Simulation summary

1. AuSbTe2 [R3m], Ni substituting for Au, 1 in 7: DFT-PBEsol N(E) within ~0.4 eV of EF 0.571 states/eV per atom
2. HfWO5 [Pm], N incorporated on the O sublattice (site 4 of 5), doped with 2.86% nitrogen: DFT-PBEsol (remark: doubtful: the cells may differ in a second way, such as a distortion that only some of them made, so their differences needn't come from the stated change) N(E) within ~0.4 eV of EF 0.092 states/eV per atom
3. SnSi5C3Ge3 [P1], As incorporated on the Ge sublattice (site 1 of 3), site fraction 1/6: DFT-PBE N(E) within ~0.4 eV of EF 0.165 states/eV per atom
4. PdAs2 [Pa-3], neutral Pd-on-As antisite defect, simulation box of 24 atoms: DFT-PBE N(E) within ~0.4 eV of EF 0.278 states/eV per atom
5. rutile VO2 [P42/mnm], Bi incorporated on the vanadium sublattice, doped with 25% bismuth: PBE+U N(E) within ~0.4 eV of EF 0.160 states/eV per atom, spin polarization near EF 14.94 %, total magnetization of the cell 2.828 Bohr magnetons, maximum spin magnetic moment on a single atom 1.038 Bohr magnetons
6. TiWAl4 [Amm2], Hf substituting for Ti, 16.7% Hf: DFT-PBE N(E) within ~0.4 eV of EF 0.568 states/eV per atom
7. NbSSe, Br incorporated on the Se sublattice in a sheet, doped with 14.3% bromine: DFT-PBEsol (remark: doubtful) N(E) within ~0.4 eV of EF 0.636 states/eV per atom
8. Zr4Ti4N5 [P-4m2], C incorporated on the N sublattice (next to 2 Ti and 4 Zr), doped with 20% carbon: LDA (VWN) N(E) within ~0.4 eV of EF 0.591 states/eV per atom
9. Re2C [P63/mmc], S incorporated on the C sublattice, site fraction 1/8: DFT-PBE N(E) within ~0.4 eV of EF 0.285 states/eV per atom
10. FeNiB [Amm2], Pd incorporated on the Ni sublattice (site 2 of 3), site fraction 1/8: DFT (r2SCAN) N(E) within ~0.4 eV of EF 0.576 states/eV per atom, spin polarization near EF -51.41 %, total magnetization of the cell 21.31 Bohr magnetons, maximum spin magnetic moment on a single atom 2.572 Bohr magnetons
11. rock-salt VC [Fm-3m], Ti incorporated on the vanadium sublattice, site fraction 1/16: DFT (LDA) N(E) within ~0.4 eV of EF 0.558 states/eV per atom
12. Fe9CoPt2 [P2/m], neutral Pt-on-Fe antisite defect (site 3 of 6), simulation box of 24 atoms: DFT-PBEsol N(E) within ~0.4 eV of EF 0.899 states/eV per atom, spin polarization near EF -48.35 %, total magnetization of the cell 51.56 Bohr magnetons, maximum spin magnetic moment on a single atom 2.777 Bohr magnetons
13. TaW3C4 [Pmm2], B incorporated on the C sublattice (next to 2 Ta and 4 W), site fraction 1/16: DFT-PBEsol N(E) within ~0.4 eV of EF 0.387 states/eV per atom
14. PdCoIr2Si8 [Cmmm], Cu incorporated on the Ir sublattice, site fraction 1/4: AM05 N(E) within ~0.4 eV of EF 0.224 states/eV per atom
15. AgCu4Al5 [Cm], neutral Ag-on-Cu antisite defect (next to 2 Ag, 7 Al and 3 Cu), simulation box of 30 atoms: DFT (LDA) N(E) within ~0.4 eV of EF 0.202 states/eV per atom
16. rutile CrO2 [P42/mnm], Fe substituting for Cr, 12.5% Fe: RPBE N(E) within ~0.4 eV of EF 0.411 states/eV per atom, spin polarization near EF 43.92 %, total magnetization of the cell 16.08 Bohr magnetons, maximum spin magnetic moment on a single atom 2.086 Bohr magnetons
17. HfTi3N4 [Cmmm], neutral Hf-on-Ti antisite (site 1 of 2), 32-atom cell: rev-vdW-DF2 N(E) within ~0.4 eV of EF 0.388 states/eV per atom
18. PtSeTe, sheet: DFT-PBE N(E) within ~0.4 eV of EF 0.245 states/eV per atom
19. Mo2GaC MAX phase, neutral Mo vacancy, simulation box of 32 atoms: DFT-PBE N(E) within ~0.4 eV of EF 0.531 states/eV per atom
20. ordered CoAgSi0.5Ge1.5 [Pm]: DFT-PBE N(E) within ~0.4 eV of EF 0.434 states/eV per atom
21. Fe5Co2MnPtNi [Pm]: DFT-PBE N(E) within ~0.4 eV of EF 1.027 states/eV per atom, spin polarization near EF -23.06 %, maximum spin magnetic moment on a single atom 2.719 Bohr magnetons
22. tetragonal Fe2B: DFT-PBEsol N(E) within ~0.4 eV of EF 0.879 states/eV per atom, spin polarization near EF -5.87 %, maximum spin magnetic moment on a single atom 1.676 Bohr magnetons [observed: ordered moment = 1.9 μB (tetragonal CuAl2-type, for Fe)]
23. HfNbCN [R3m]: DFT-PBE N(E) within ~0.4 eV of EF 0.312 states/eV per atom
24. LaNi2P2 [I4/mmm], S incorporated on the P sublattice, doped with 25% sulfur: r2SCAN+rVV10 N(E) within ~0.4 eV of EF 0.637 states/eV per atom
25. TaWN2 [Imm2]: DFT (LDA) N(E) within ~0.4 eV of EF 0.351 states/eV per atom
26. Ti3Ta3Al2C4 [P-3m1], neutral C vacancy (site 1 of 2), 48-atom cell: DFT-PBEsol N(E) within ~0.4 eV of EF 0.375 states/eV per atom
27. Ru2IrCo [P3m1], Au substituting for Ru (site 2 of 6), 16.7% Au: DFT (r2SCAN) N(E) within ~0.4 eV of EF 0.987 states/eV per atom, spin polarization near EF -8.69 %, total magnetization of the cell 6.744 Bohr magnetons, maximum spin magnetic moment on a single atom 2.095 Bohr magnetons
28. In6Al2N7As [Cm]: DFT-PBE N(E) within ~0.4 eV of EF 0.062 states/eV per atom
29. MoReSn2S8 [Pmm2], Bi incorporated on the Sn sublattice (site 2 of 2), site fraction 1/4: PBE+D3(BJ) N(E) within ~0.4 eV of EF 0.363 states/eV per atom
30. ordered In0.5Al0.5P0.5Sb0.5 [R3m], Ge incorporated on the Sb sublattice, doped with 14.3% germanium: DFT-PBEsol N(E) within ~0.4 eV of EF 0.134 states/eV per atom
31. LiCaSn [P-6m2], Ni incorporated on the Li sublattice (3-fold site), site fraction 1/12: r2SCAN+rVV10 N(E) within ~0.4 eV of EF 0.476 states/eV per atom
32. InGa2As2Bi [P3m1], Te incorporated on the Bi sublattice, site fraction 1/4: DFT-PBE N(E) within ~0.4 eV of EF 0.195 states/eV per atom